SrB2PbO6 [R-3], +1.5% biaxial strain in the (0001) plane by hybrid DFT (HSE06) => out-of-plane strain normal to (0001) -1.840 %
Cd4 Mg1 Te7 Zn2 [Imm2], -2% [100] uniaxial strain by DFT (r2SCAN) => a-axis length 4.433 Å, unit cell dimension b 4.527 Å, c-axis lattice parameter 45.73 Å, mass density 5.420 g/cm³, mean nearest-neighbour (NN) spacing 2.750 Å, shortest Zn–X distance (X in the first shell) 2.666 Å
Fe6 Ge1 Pt1 [P4/mmm] by v2-sregTM => net magnetic moment μ 1.81 μB per atom
ordered IrRh2Al1.5Ga1.5 [Pmmm], +2.4% [100] uniaxial strain, lateral dimensions fixed by HSE12 (remark: doubtful: the average over energy may be far from the value at the Fermi level itself, and can even change the other way) => DOS near EF (about ±0.4 eV) 0.211 states/eV per atom
As1 Cs1 Na2 [R3m] by SevenNet-0 (machine-learned potential) => heat of formation -0.37 eV per atom
WNb2Pt [Amm2] by BEEF-vdW => DOS near EF (about ±0.2 eV) 1.054 states/eV per atom
Na3Ag3As2 [R-3m] by DFT (PBEsol) => softest optical mode frequency at q = 0 (negative if unstable) 51.65 cm⁻¹, photon energy at which the absorption coefficient reaches 10 μm⁻¹ 1.128 eV, reflectance (589 nm) 45.04 %, n at 589 nm 3.987, k (589 nm) 2.037, n at 193 nm 0.967
Pd1 Te2 [Pa-3] by PET-MAD-S 1.6 (machine-learned potential) => volume 25.3 Å³ per atom; vs expt.: Pd1 Te2 (P-3m1): volume 23.90 Å³/atom (113 K, diffraction)